Simulation summary

## PbSiCTe (No. 160), at 2 GPa
RPBE results
atomic volume: 26.7 Å³ per atom

## niobium monophosphide (No. 109), (001)-plane biaxial strain: +0.8%
DFT-PBE results
remark: without LO-TO splitting
ω_max(Γ): 381 cm-1
lab value: unstrained NbP (non-centrosymmetric body-centred tetragonal (NbAs type), I41md): highest zone-centre phonon 389.2 cm⁻¹ (single crystal, 300 K, polarized micro-Raman)

## ZnSiSb2 (P3m1), +2.4% uniaxial strain along [0001]
DFT-PBE results
average lateral strain: -0.432 %

## Fe3CoPt3Ni5 (No. 25), (001)-plane biaxial strain: -2.25%
DFT-r2SCAN results
net magnetic moment μ: 1.37 μB/atom

## CoPt7Ni6 (C2/m), +1% uniaxial strain along [001]
MACE-MPA-0 (machine-learned potential) results
energy difference ΔE with respect to the unstrained lattice: 0.821 meV per atom
axial stress under uniaxial loading (tensile positive): 1.970 GPa

## SnPt3Se8 (C2/m), -1% biaxial strain in the (100) plane
PBE+D3(BJ) results
cell length a: 21.56 Å
b: 3.762 Å
cell parameter along the c axis: 6.509 Å
crystal density: 8.797 g/cm³
nearest-neighbor distance averaged over all atoms: 2.540 Å
shortest bond length from Se to its first coordination sphere: 2.517 Å

## Ta3W2C5 (No. 12)
DFT-PBEsol results
near-Fermi-level density of states (DOS, window half-width ≈ 0.2 eV): 0.354 states/eV per atom

## NiBr2, sheet, +1% uniaxial strain in its plane, at right angles to a shortest lattice vector
DFT-PBE results
largest on-site spin moment: 1.399 μB
energy difference ΔE with respect to the unstrained lattice: 0.538 meV per atom
uniaxial membrane stress (negative in compression): 0.434 N/m